| Crystal | Space group | Theory | Mean atomic volume [Å3/atom] | lab value |
|---|---|---|---|---|
| PrSI | P2_1/c | DFT-PBE | 32.0 | - |
| NiK2O2 | I4/mmm | r2SCAN+rVV10 | 19.2 | volume 20.06 Å³/atom (diffraction) |